Computed values

DFT (PBE) predicts that SnAl₂ (space group Immm) (+1.6% biaxial strain in (010), no Poisson relaxation) has an electronic density of states near the Fermi level (within about 0.2 eV) of 0.467 states/eV per atom, an average Fermi velocity of 13.61 10⁵ m/s and a mean biaxial stress (tension positive) of 1.925 GPa.
r2SCAN meta-GGA predicts that Ru₂NbVN₄ (space group Cm) has a V/N of 10 Å³ per atom.
DFT (PBEsol) gives a freestanding sheet of ZnLu₂S₄ (remark: doubtful: the smearing may have much effect on the result) an ionization potential of 6.3 eV.
DFT (PBE) predicts that AuCuSn2 (space group P-3m1) (-1.6% biaxial strain in the (0001) plane) has an electronic density of states near the Fermi level (within about 0.2 eV) of 0.338 states/eV per atom, an average Fermi velocity of 11.04 10⁵ m/s, a ΔE vs. the undeformed cell of 5.171 meV per atom and a mean biaxial stress (tension positive) of -2.344 GPa.
r2SCAN meta-GGA gives PdSn (space group Pnma) a maximum first-shell bond length around palladium of 3.171 Å.
MACE-MPA-0 (machine-learned potential) predicts that SnSrTi₂O₆ (space group Fm-3m) has a V/N of 12 Å³ per atom.
PBE+D3(BJ) predicts that Al4Se3S (space group P3m1) (+1.5% biaxial strain in the (0001) plane) has a relative change in the (0001) interplanar spacing of -0.838 %.
SevenNet-l3i5 (machine-learned potential) predicts that SnGeSi₂O₈ (space group Imm2) ((100) in-plane biaxial strain of -1.2%) has a ΔE vs. the undeformed cell of 5.170 meV per atom and a mean biaxial stress (tension positive) of -7.373 GPa.
DFT (PBEsol) predicts that Mg2GeSiO6 (space group R3) (remark: without LO-TO splitting) has a highest phonon wavenumber at q = 0 (without LO–TO splitting) of 728 cm^-1.
As measured, unstrained ZnGeAs2 (I-42d) has a volume of 22.40 Å³/atom (diffraction). CHGNet 0.3.0 (machine-learned potential) predicts that chalcopyrite ZnGeAs2 (space group I-42d) (-1% uniaxial strain along [001]) has a V/N of 24 Å³ per atom.
LDA (VWN) predicts that Li₄AgInPb₂ (space group R-3m) has a calculated band-gap energy of 0.0 eV.
PBE+D3(BJ) predicts that WReSe₄ (space group P-6m2) (at 2 GPa) has a relative volume variation of -3.809 %.
PET-OMAD-S (machine-learned potential) predicts that BiIn3O6 (space group R3) (+3% uniaxial strain along [11-20]) has a V/N of 14 Å³ per atom.
DFT (PBEsol) gives Mg₂STe (space group P3m1) ((0001) in-plane biaxial strain of -2%) a cell length a of 4.207 Å, a c of 14.08 Å, a ρ_calc of 3.205 g/cc, an avg. NN distance rNN of 2.545 Å, a distance from tellurium to the closest atom in its first coordination shell of 2.698 Å and a maximum first-shell bond length around tellurium of 2.790 Å.
rev-vdW-DF2 predicts that a freestanding sheet of GeSb₂S₄ has a formation energy from the elements of -0.3 eV atom⁻¹.
SevenNet-0 (machine-learned potential) gives Ti2MoN3 (space group P-3m1) (remark: without LO-TO splitting) a highest phonon wavenumber at q = 0 (without LO–TO splitting) of 486 cm^-1.